revPBE+D3(BJ) run on AgBr (space group Fm-3m), on the lattice of AgCl finished: me* = 0.20 m₀ [measured: unstrained AgBr (rocksalt, Fm-3m): electron mass = 0.288 m_e (polaron mass, cyclotron resonance)]
DFT-PBE run on orthorhombic ordered AgCl0.6I0.4 (space group Immm), +3% equibiaxial strain in (001), other strain components zero finished: me* = 0.21 m₀
DFT-PBE run on CrGaO3 (space group R32) finished: me* = 3.00 m₀
DFT-PBEsol run on marcasite-type iron diphosphide (space group Pnnm) finished: me* = 1.17 m₀
DFT (LDA) run on rhombohedral Bi3SbS3Te3 (space group R3m), +1% uniaxial deformation along [1-100] finished: me* = 0.18 m₀
DFT-PBEsol run on monoclinic zirconium germanate (ZrGeO4) (space group P21/c) finished: me* = 0.53 m₀
PW91 run on antifluorite lithium telluride (space group Fm-3m) finished: me* = 0.36 m₀
DFT (LDA) run on orthorhombic selenium tetrachloride (SeCl4) (space group P212121) finished: me* = 0.75 m₀
PBE+D3(BJ) run on InGa3O6 (space group Cm) finished: me* = 0.20 m₀
DFT-PBE run on orthorhombic ferric titanate (Fe2TiO5) (space group Cmc21), -1.5% uniaxial deformation along [100] finished: me* = 2.02 m₀
DFT-PBEsol run on ScBSF4 (space group F-43m) (remark: doubtful) finished: me* = 1.79 m₀
DFT-PBE run on rhombohedral ordered In1.5Al0.5O3 (space group R3) finished: me* = 0.19 m₀
DFT-r2SCAN run on orthorhombic ZrSn2SiO8 (space group Cmm2) finished: me* = 0.36 m₀
TASK run on tausonite (strontium titanate), at 6 GPa finished: me* = 0.62 m₀ [measured: SrTiO3 (Pm-3m): electron mass = 1.8 mₑ (roughly, a density-of-states mass, at light doping, below 9 K, from the electronic specific heat, on Nb-doped single crystals)]
PW91 run on tetragonal ordered Hf0.25Zr0.75O2 (space group P-4m2), biaxial ε∥ = +0.8%, (001) plane finished: me* = 0.85 m₀
DFT-PBE run on vacancy-ordered double perovskite rubidium hexachlorotellurate, biaxial ε∥ = -2.4%, (001) plane finished: me* = 0.64 m₀
DFT-PBEsol run on fluorite titanium dioxide (space group Fm-3m) finished: me* = 0.68 m₀ [measured: TiO2 (anatase, I41/amd): electron mass = 1 m_e (approximate)]
DFT-PBE run on Cu2ScAlO4 (space group P-3m1) finished: me* = 0.59 m₀
DFT-PBEsol run on Sc2GaAlO6 (space group P-6m2), +1.6% uniaxial strain along [0001] finished: me* = 0.54 m₀
DFT-PBE run on monoclinic PZT 50/50 (Pb2ZrTiO6) (space group Cm) (remark: doubtful) finished: me* = 0.81 m₀
DFT-PBE run on trigonal lithium aluminum disulfide (LiAlS2) (space group P3m1) finished: me* = 0.27 m₀
GLLB-SC run on monoclinic ordered GeS0.25Se0.75 (space group Pm), biaxial ε∥ = -1%, (001) plane finished: me* = 0.25 m₀
BLYP+D3 run on Si2N2O (space group Cmc21), +1% uniaxial strain along [100] finished: me* = 0.53 m₀
DFT-PBEsol run on monoclinic SnMgGe2N4 (space group Cm) finished: me* = 0.57 m₀
DFT-PBEsol run on monoclinic Ge2SiN4 (space group Cc) finished: me* = 0.29 m₀
DFT-PBEsol run on orthorhombic BaPbZr2O6 (space group Pmm2) finished: me* = 0.68 m₀
LDA+SOC run on rhombohedral bismuth scandate (BiScO3) (space group R3c), biaxial ε∥ = -1%, (0001) plane finished: me* = 0.83 m₀
DFT-r2SCAN run on ordered InCl0.5Br0.5, two-dimensional structure, +2% in-plane biaxial strain finished: me* = 0.38 m₀
rev-vdW-DF2 run on orthorhombic Ge2Si (space group Imma) (remark: doubtful) finished: me* = 0.08 m₀
DFT-r2SCAN run on orthorhombic ZrTiN2Cl2 (space group Pmm2) (remark: doubtful) finished: me* = 0.55 m₀
DFT-r2SCAN run on rhombohedral In4TeSe2S (space group R3m), biaxial ε∥ = -2.25%, (0001) plane finished: me* = 0.12 m₀
DFT-PBE run on trigonal Pb2ZnSeTe2 (space group P3m1) finished: me* = 0.19 m₀